Calculated properties

Task: estimate the MACE-MPA-0 (machine-learned potential) result for ordered Si0.25Ge0.75O2 (space group C2).
Answer: mean atomic volume 15.9 Å3/atom

Q: What does PET-MAD-S 1.6 (machine-learned potential) give for PtAl2 (space group I4/mcm)?
A: The mean atomic volume is 16.2 Å3/atom.
When PtAl2 (Fm-3m) is measured, the volume is 17.20 Å³/atom (diffraction).

Task: estimate the PET-OMat-S (machine-learned potential) result for WMo6 (space group C2/m).
Answer: mean atomic volume 15.8 Å3/atom

Q: What does LDA give for ZB InP?
A: The mean atomic volume is 24.8 Å3/atom.
Experimentally, InP (F-43m) has a volume of 25.03 Å³/atom (diffraction).

Task: estimate the PBE result for IrPtAl2 (space group P4/mmm).
Answer: mean atomic volume 14.3 Å3/atom

Q: What does vdW-DF-cx give for TiSnF8 (space group Cmmm)?
A: The mean atomic volume is 13.1 Å3/atom.

Q: What does SevenNet-l3i5+D3(BJ) (machine-learned potential) give for H4AsF (space group Cmc21)?
A: The mean atomic volume is 21.8 Å3/atom.

Task: estimate the MACE-MPA-0 (machine-learned potential) result for GeSiN2O (space group Cm).
Answer: mean atomic volume 13.1 Å3/atom